Simulation summary

PBE run on rock-salt AgBr (Fm-3m) finished: formation energy = -0.3 eV per atom [experimental value: formation enthalpy -100.6 kJ/mol (rock-salt, 298 K)]
r2SCANh run on CaGa2O4 (Pna21) (remark: of the electrons alone, at long wavelengths) finished: index of refraction (n) = 1.78, Δn = 0.0410 [experimental value: CaGa2O4 (phase not stated): refractive index 1.751 (at 589 nm, least principal value)]
optB86b-vdW run on PdCrO2 (R-3m) finished: formation energy = -1.5 eV per atom
SCAN run on YbAs (Fm-3m) finished: spin moment at the Yb site = 0.00 μB [experimental value: ordered moment 0.85 μB (for Yb)]
MACE-MPA-0 (a learned potential that was trained on PBE), at its own relaxed structure and not DFT's run on NaCl-type ThS finished: cell volume per atom = 23 Å^3/atom [experimental value: volume 22.93 Å³/atom (diffraction)]
optB88-vdW run on LiAlSi2O6 (C2/c) finished: lattice constant a = 9.566 angstrom, cell parameter along the b axis = 8.422 angstrom, length of lattice vector c = 5.255 angstrom, β angle = 110.47 ° [experimental value: a = 5.22, b = 8.395, c = 9.099 Å (monoclinic pyroxene (alpha-spodumene), single crystal, 294 K, I2/a setting, single-crystal X-ray diffraction, on the paper's own axes)]
BEEF-vdW run on 2D layered perovskite Cs3Sb2I9 finished: lattice constant a = 8.765 angstrom, length of lattice vector c = 10.781 angstrom [experimental value: a = 8.407, c = 10.399 Å (layered polymorph, 300 K, powder XRD)]
r2SCANh run on SnCdNa2S4 (C2, no. 5), on the r2SCAN+rVV10 structure finished: theoretical min. direct gap = 3.01 eV
r2SCAN+rVV10 run on cubic Zr3N4 finished: theoretical bandgap energy = 1.0 eV [experimental value: band gap 1.6 eV (cubic Th3P4 type, direct; spectroscopy combined with theory, soft X-ray spectroscopy)]
BLYP run on scheelite-type MoSrO4 (I41/a, no. 88) (remark: of the electrons alone, at long wavelengths) finished: index of refraction (n) = 1.86, Δn = 0.00305 [experimental value: refractive index 1.91 (at 589 nm)]
r2SCAN run on ulexite (NaCaB5O6(OH)6·5H2O) finished: formation energy = -1.7 eV per atom
BEEF-vdW, with its ensemble's spread run on AlB2-type CrB2 (P6/mmm) finished: formation energy = -0.4 eV per atom [experimental value: formation enthalpy -130 kJ/mol (298 K)]
revPBE+D3 run on ZrPt (Cmcm) finished: formation energy = -1.1 eV per atom [experimental value: formation enthalpy -190 kJ/mol, or -0.99 eV/atom]
revPBE run on In2Li2GeSe6 (Cc, no. 9) finished: theoretical bandgap energy = 1.3 eV [experimental value: band gap 2.3 eV]
OFR2 run on AlN finished: aggregate shear modulus = 123 GPa, Young's modulus of a randomly oriented polycrystal = 306 GPa, isotropic Poisson ratio ν = 0.248, single-crystal elastic constant C11 = 386 GPa, single-crystal elastic constant C12 = 136 GPa, single-crystal elastic constant C13 = 103 GPa [experimental value: shear modulus 137 GPa (ceramic, 298 K, hot-pressed), Young's modulus 310 GPa (ceramic, 99.8% pure), Poisson's ratio 0.238 (ceramic, hot pressed, 2 um grains, 1% voids), C11 410 GPa, C12 149 GPa, C13 100 GPa (wurtzite, 300 K)]
LDA run on bcc Cr finished: aggregate shear modulus = 136 GPa, Young's modulus of a randomly oriented polycrystal = 356 GPa, isotropic Poisson ratio ν = 0.304, single-crystal elastic constant C11 = 571 GPa, single-crystal elastic constant C12 = 168 GPa, single-crystal elastic constant C13 = 168 GPa [experimental value: shear modulus 115 GPa (handbook value), Young's modulus 279 GPa (300 K, bulk), Poisson's ratio 0.21 (isotropic), C11 339.8 GPa (bcc, 298 K), C12 67.8 GPa (single crystal, 293 K)]
r2SCAN+D4 run on Cu finished: lattice constant a = 3.560 angstrom [experimental value: a = 3.61 Å (fcc, 298 K)]
r2SCAN run on SnCs2I6 (Fm-3m, no. 225) finished: cell volume per atom = 46 Å^3/atom [experimental value: volume 43.67 Å³/atom (293 K, diffraction)]
revPBE run on B33 ZrNi (Cmcm) finished: formation energy = -0.5 eV per atom [experimental value: formation enthalpy -101 kJ/mol (298 K, direct synthesis calorimetry)]
r2SCAN+rVV10 run on LiSrAlF6 (P-31c) finished: cell volume per atom = 12 Å^3/atom
revTPSS run on orthorhombic W3Al2O12 finished: bulk modulus B_0 = 57 GPa
r2SCAN0 run on half-Heusler BiPdEr (remark: 4f levels left out) finished: theoretical min. direct gap = 0.89 eV
r2SCAN+U run on Fe5Eu3O12 (Ia-3d, no. 230) finished: cell volume per atom = 12 Å^3/atom [experimental value: volume 12.20 Å³/atom (diffraction)]
PBE run on B11 AgZr finished: lattice constant a = 3.495 angstrom, length of lattice vector c = 6.643 angstrom [experimental value: a = 3.471, c = 6.603 Å (B11)]
r2SCAN+rVV10, corrected for spin-orbit coupling run on Mn2Ta (P63/mmc, no. 194) finished: formation energy = -0.1 eV per atom [experimental value: formation enthalpy -43.51 kJ/mol (C14 Laves, MgZn2-type, high-temperature direct synthesis calorimetry)]
r2SCAN0 run on Ce3Al (P63/mmc) finished: lattice constant a = 7.197 angstrom, length of lattice vector c = 5.446 angstrom [experimental value: a = 7.04 Å (Ni3Sn type, low-temperature form)]
HSE06 run on ZrTe3O8 (Ia-3) finished: cell volume per atom = 16 Å^3/atom [experimental value: volume 15.06 Å³/atom (293 K, diffraction)]
r2SCAN, with HSE06's ε∞ run on monoclinic Mo2FeBi3O12 finished: ε(0) = 27
G0W0@r2SCAN run on WZnBa2O6 (Fm-3m, no. 225), on the r2SCAN structure finished: theoretical bandgap energy = 4.9 eV
r2SCAN run on rhombohedral B4C finished: cell volume per atom = 7 Å^3/atom
PBE+D3 run on Ce3Pd3Bi4 (I-43d) finished: theoretical min. direct gap = 0.26 eV
r2SCAN run on MnSO4 (Cmcm) finished: formation energy = -1.7 eV per atom [experimental value: formation enthalpy -251.2 kcal/mol (291 K)]